DFT results

Pd2AuZn3 (space group P4/mmm), +0.5% biaxial strain in the (001) plane; PET-OMAD-S (machine-learned potential) (remark: without LO-TO splitting); highest zone-center phonon 202 cm-1
monoclinic gallium(III) sulfide (space group Cc), under biaxial strain of +1.2% in the (001) plane; GGA-PBEsol (remark: without LO-TO splitting); highest zone-center phonon 391 cm-1 [experiment: unstrained Ga2S3 (Cc): highest zone-centre phonon = 407 cm⁻¹ (powder, Raman scattering)]
CdHg2SeTe2 (space group P3m1); LDA (remark: without LO-TO splitting); highest zone-center phonon 174 cm-1
Hf3PtS3Se5 (space group P3m1), under biaxial strain of -2% in the (0001) plane; r2SCAN+rVV10 (remark: without LO-TO splitting); highest zone-center phonon 334 cm-1
ordered Cs2Te0.5Se0.5 (space group P4/mmm); HSE (remark: without LO-TO splitting); highest zone-center phonon 91 cm-1
Rh3P3I5F (space group P31m); r2SCAN+D3(BJ) (remark: doubtful; without LO-TO splitting); highest zone-center phonon 486 cm-1
Ti2Ni (space group I4/mmm), under biaxial strain of -1.2% in the (001) plane; r²SCAN (remark: without LO-TO splitting); highest zone-center phonon 327 cm-1
BaScMg (space group Imma); PET-MAD-S 1.6 (machine-learned potential) (remark: without LO-TO splitting); highest zone-center phonon 195 cm-1
ordered CuIn0.5Ga0.5Te2 (space group I-4); r2SCAN+D3(BJ) (remark: without LO-TO splitting); highest zone-center phonon 270 cm-1
Hf4PdHg (space group P4/mmm); GGA-PBEsol (remark: without LO-TO splitting); highest zone-center phonon 164 cm-1
ordered InP0.75As0.25 (space group R-3m); GGA-PBEsol (remark: without LO-TO splitting); highest zone-center phonon 242 cm-1
Sc2InY2N5 (space group I4mm); PET-OMAD-S (machine-learned potential) (remark: without LO-TO splitting); highest zone-center phonon 634 cm-1